According to r2SCAN+rVV10, cubic CsK₂Sb has a heat of formation of -0.6 eV atom⁻¹.

According to r2SCAN+rVV10, tetragonal Mg₄VO₅ (I4/m, #87) has a heat of formation of -2.9 eV atom⁻¹.

According to r2SCAN+U, the triclinic FeVMoO₇(010) surface (P-1, #2) has an energy of adsorption Ead of H bound to an anion of -0.56 eV.

At the r²SCAN level, Zr8O3N (C2/m) shows an elongation of the Wulff shape of 1.11, a Wulff shape flatness of 1.01, a Wulff-averaged surface energy of 1.758 J/m², an E_f of a 5 nm nanoparticle of -1.547 eV atom⁻¹ and a Wadell sphericity of the Wulff polyhedron of 0.92.

At the r²SCAN level, Y2Bi2O7 (P21) shows a magnetization M of 0.0 μB/atom.

According to r2SCAN+U+rVV10, tetragonal Cu₂MgO₄ (I4₁/amd, #141) has a mean atomic volume of 11 Å³/atom.

According to r²SCAN, the CaF2-type NiSi₂(311) surface (spin-paired calculation) has a γ_surf of 1.4 J/m².

When CuCdF4 (I4/mcm) is measured, the volume is 12.21 Å³/atom (293 K, diffraction). At the r²SCAN level, CuCdF4 (I4/mcm) shows a mean atomic volume of 12 Å³/atom.